DFT results

Q: What does r²SCAN give for Ag3CuRu2 (Amm2) (+0.75% biaxial strain in the (001) plane)?
A: The average volume per atom is 15.6 A^3/atom.

Task: estimate the r²SCAN result for Co5PtPd2 (Cmmm).
Answer: average volume per atom 12.7 A^3/atom

Task: estimate the TM result for CoTiGe (P6_3mc).
Answer: average volume per atom 13.5 A^3/atom

Task: estimate the MACE-MPA-0 (machine-learned potential) result for SnBi2Cu2O4SeS (Cmcm).
Answer: average volume per atom 15.5 A^3/atom

Q: What does GGA-PBEsol give for CsKZn2As2 (P-3m1)?
A: The average volume per atom is 27.8 A^3/atom.

Task: estimate the r²SCAN+rVV10 result for Sn3HfS3Se5 (P3m1) (-2% biaxial strain in the (0001) plane).
Answer: average volume per atom 24.2 A^3/atom

Q: What does r²SCAN give for Ti2NbCo6Ni3 (R3m)?
A: The average volume per atom is 11.4 A^3/atom.

Task: estimate the r²SCAN result for Ta3N5 (Cmcm) (-0.5% biaxial strain in the (100) plane).
Answer: average volume per atom 12.8 A^3/atom
In the lab, unstrained Ta3N5 (Cmcm) shows a volume of 12.82 Å³/atom (diffraction).

Task: estimate the PET-MAD-S 1.6 (machine-learned potential) result for WVGe4 (C2/m) (-2.4% biaxial strain in the (100) plane).
Answer: average volume per atom 14.2 A^3/atom

Q: What does HSE give for ilmenite TiNiO3 (R-3) (at 12 GPa)?
A: The average volume per atom is 9.5 A^3/atom.
When TiNiO3 (R-3) at ambient pressure is measured, the volume is 10.11 Å³/atom (diffraction).

Task: estimate the HSE result for ordered MnSe0.2Te0.8 (I-4m2) (remark: not the ground state).
Answer: average volume per atom 31.6 A^3/atom

Q: What does GGA-PBEsol give for Zn2UP2O10 (C2/m)?
A: The average volume per atom is 12.8 A^3/atom.